Computed values

When Li2MgBr4 in Cmmm is calculated with DFT-HSE06, the computed direct gap Eg^dir is 5.80 eV, the computed band gap in the presence of spin-orbit coupling is 5.62 eV and the computed minimum direct band gap with spin-orbit coupling is 5.62 eV.

When C8H24La2O20P4 in P-1 is calculated with DFT-HSE06, the computed direct gap Eg^dir is 5.35 eV and the computed band gap in the presence of spin-orbit coupling is 5.34 eV.

We ran GW (G0W0 from r²SCAN) on 1:2 ordered perovskite barium magnesium niobate and found that its computed direct gap Eg^dir is 4.89 eV, its QP weight at the VBM is 0.75, its CBM quasiparticle weight Z is 0.80, its computed band gap in the presence of spin-orbit coupling is 4.69 eV and its computed minimum direct band gap with spin-orbit coupling is 4.88 eV.

We ran DFT-HSE06 on Pr6CoBr10 in P-1 (remark: 4f levels left out) and found that its computed direct gap Eg^dir is 0.82 eV.

When C11H9AuCl3N in P-1 is calculated with DFT-HSE06, the computed direct gap Eg^dir is 2.62 eV, the computed band gap in the presence of spin-orbit coupling is 2.67 eV and the computed minimum direct band gap with spin-orbit coupling is 2.67 eV.

We ran r²SCAN+rVV10 on Fr2K5O2Cl3 in I4/mmm and found that its computed direct gap Eg^dir is 1.32 eV, its computed band gap in the presence of spin-orbit coupling is 1.31 eV and its computed minimum direct band gap with spin-orbit coupling is 1.31 eV.

We ran DFT-HSE06 on Nd3Ti4O12 in Pnma (remark: 4f levels left out) and found that its computed direct gap Eg^dir is 1.47 eV.

We ran DFT-HSE06 on CuAsF6 (copper(I) hexafluoroarsenate) in P-31c and found that its computed direct gap Eg^dir is 1.59 eV, its computed band gap in the presence of spin-orbit coupling is 1.55 eV and its computed minimum direct band gap with spin-orbit coupling is 1.55 eV.

When Ba2Fe(HP2O7)(P2O7) in P1 is calculated with DFT-HSE06, the computed direct gap Eg^dir is 4.18 eV.

When black dioptase (CuSiO3) in R-3 is calculated with DFT-HSE06, the computed direct gap Eg^dir is 4.31 eV. In experiments on CuSiO3 (R-3), the band gap is 3.52 eV (dehydrated dioptase, powder, 300 K, UV-VIS reflectance).

When Rb2CuBrCl3 in Aea2 is calculated with r²SCAN+U+rVV10, the computed direct gap Eg^dir is 1.64 eV.

We ran r²SCAN+rVV10 on SrPbHgCl6 in P-31c and found that its computed direct gap Eg^dir is 2.88 eV and its computed band gap in the presence of spin-orbit coupling is 2.57 eV.